Experiment gives undoped NbAs2 (C2/m) a band gap of 0 eV (a metal, no gap). When Bi replacing As (BiAs) (8-fold site) in NbAs2 (#12) (1/24 substitution) is calculated with CAM-B3LYP+SOC, the theoretical largest Eg near the Fermi energy is 0.347 eV and the theoretical energy separation between the highest filled and lowest empty states is 0.347 eV.
When BaSr2Al2SnO9 (#164) is calculated with LAK (remark: doubtful: it includes the strain energy of another functional's geometry), the mixing energy relative to Sr3Al2SnO9 and Ba3Al2SnO9 in the P-3m1 structure is 9.807 meV/atom.
When the (001) facet of V3Ni2 (#139) (film thickness 9.5 Å) is calculated with DFT-r2SCAN, the surface energy is 3.2 J/m2.
We ran DFT-r2SCAN on a neutral Cu vacancy (VCu) in H6Cu3NiO6Cl2 (#166) (36-atom supercell) and found that its total spin moment ms of the cell is 7 Bohr magnetons and its max. atomic spin moment ms is 0.967 Bohr magnetons.
We ran DFT-r2SCAN on ordered Ba2InTe0.5Se3.5 (#1) and found that its theoretical band-gap energy is 0.0 eV.
We ran DFT-HSE06 on a neutral Te vacancy (site 1 of 3) in Ti5Te8 (C2/m) (26-atom cell) and found that its near-Fermi-level density of states (DOS, window half-width ≈ 0.4 eV) is 0.435 states/eV per atom.
We ran DFT-HSE06 on KCO2H (Cmcm) and found that its volume is 14 A^3/atom.
We ran WC on the (11-20) facet of RuCoCu2Al6 (#156) (film thickness 8.2 Å) and found that its theoretical band-gap energy is 0.0 eV.
When N replacing O (NO) (site 1 of 3) in MgO (#72) (1/24 substitution) is calculated with DFT (LDA) (remark: doubtful: it includes the strain energy of another functional's geometry), the energy of substitution is 5.9 eV.
We ran DFT-r2SCAN on the (0001) facet of Sc2Te3 (#167) (film thickness 9.9 Å) and found that its electron affinity χ is 4.7 eV.
When Nb2Mn3Ir (#194) is calculated with DFT-HSE06, the theoretical energy separation between the highest filled and lowest empty states is 0.000 eV.
When the (101) facet of Ag2CdI4 (#121) (film thickness 17.0 Å) is calculated with HISS, the electron affinity χ is 3.5 eV.
When vanadium replacing Si in pyrite-type SiN2 (1/16 substitution) is calculated with DFT-r2SCAN, the total spin moment ms of the cell is 1 Bohr magnetons and the max. atomic spin moment ms is 0.926 Bohr magnetons.
When a neutral La vacancy (VLa) in La2RuN3 (#71) (supercell size: 30 atoms, reference: pure elements) is calculated with DFT-HSE06 (remark: doubtful: it includes the strain energy of another functional's geometry), the defect formation enthalpy ΔHf is 7.4 eV.
We ran WC on a neutral La vacancy (VLa) (next to 9 Te) in La4SbTe7 (#115) (24-atom supercell) (remark: doubtful) and found that its near-Fermi-level density of states (DOS, window half-width ≈ 0.4 eV) is 0.388 states/eV per atom.
When Li substituting for Ga (site 2 of 3) in Ba2PtPd3Ga4 (C222) (1 in 12) is calculated with r2SCAN-L (remark: doubtful: it includes the strain energy of another functional's geometry), the energy of substitution is 0.2 eV.
When BaMgF4 (Cmc21) is measured, the volume is 14.44 Å³/atom (100 K, diffraction). When BaMgF4 (#36) is calculated with DFT-HSE06, the volume is 15 A^3/atom.
When the (100) facet of LuCuAs2 (#129) (film thickness 7.6 Å) is calculated with MACE-MPA-0 (machine-learned potential), the surface energy is 0.9 J/m2.
We ran DFT-PBEsol on the (11-20) facet of NiAg2Cu4 (#160) (film thickness 5.3 Å) and found that its near-Fermi-level density of states (DOS, window half-width ≈ 0.2 eV) is 0.574 states/eV per atom, its near-EF spin polarization is -32.46 % and its max. atomic spin moment ms is 0.407 Bohr magnetons.
When the (010) surface of In2TiF6 (C2/m) (3.8 Å film) is calculated with DFT-PBEsol, the IP is 6.8 eV.
We ran v2-sregTM on Al replacing Si (AlSi) in TiTa2Si2 (#127) (1/12 substitution) and found that its near-Fermi-level density of states (DOS, window half-width ≈ 0.4 eV) is 0.313 states/eV per atom.
When P replacing As (PAs) (site 4 of 4) in In5Al2N3As4 (#160) (25% P-doped) is calculated with DFT-r2SCAN, the near-Fermi-level density of states (DOS, window half-width ≈ 0.4 eV) is 0.056 states/eV per atom.
We ran DFT-r2SCAN on the (010) facet of NaHClBr (#8) (film thickness 4.4 Å) and found that its electron affinity χ is 1.8 eV.
We ran HSEsol on a (11-20)-oriented slab of ordered InP0.75As0.25 (~10 Å slab cut parallel to {110} of the cubic parent structure, with N occupying the outermost As sites) and found that its theoretical minimum direct energy gap is 1.392 eV.
We ran DFT-r2SCAN on Fe substituting for Pd in Pd2In3 (P-3m1) (1 in 12) and found that its length of lattice vector a is 4.555 Å, its lattice parameter c is 5.534 Å, its average bond length at the dopant site (11 nearest neighbors) is 2.870 Å and its volume change per atom is -0.307 %.
We ran optB86b-vdW on the (110) surface of Fe2AlSi (P4/mmm) (15.7 Å film) (remark: doubtful: it includes the strain energy of another functional's geometry) and found that its surface energy is 2.5 J/m2.
When the (100) facet of Mg6AuGa (#139) (film thickness 12.3 Å) is calculated with DFT-r2SCAN, the mean distance to the closest neighbouring atom is 2.888 Å, the film thickness (nucleus to nucleus) is 10.43 Å and the shortest interatomic distance d_min is 2.773 Å.
When CaIr2In7 (#139) is calculated with DFT-PBEsol, the near-Fermi-level density of states (DOS, window half-width ≈ 0.2 eV) is 0.542 states/eV per atom, the G_Hill is 30.61 GPa, the VRH-averaged elastic modulus E is 81.14 GPa, the second-order elastic constant C11 is 129.0 GPa, the second-order elastic constant C12 is 48.09 GPa and the second-order elastic constant C13 is 60.95 GPa.
When the (010) surface of MgCdS2 (Pmc21) (14.1 Å film) is calculated with TASK, the IP is 6.7 eV.
We ran DFT-PBEsol on the (001) facet of RhPt8Al2 (#12) (film thickness 11.8 Å) and found that its surface energy is 2.1 J/m2.
When a neutral Ir vacancy (VIr) in Ti2FeIr (#225) (32-atom supercell) is calculated with r2SCAN+rVV10 (remark: doubtful), the near-Fermi-level density of states (DOS, window half-width ≈ 0.4 eV) is 0.532 states/eV per atom, the near-EF spin polarization is 33.42 %, the total spin moment ms of the cell is 4.234 Bohr magnetons and the max. atomic spin moment ms is 1.999 Bohr magnetons.
We ran r2SCAN+D3(BJ)-ATM on CaVGe3 (#194) and found that its E_form is -0.4 eV per atom.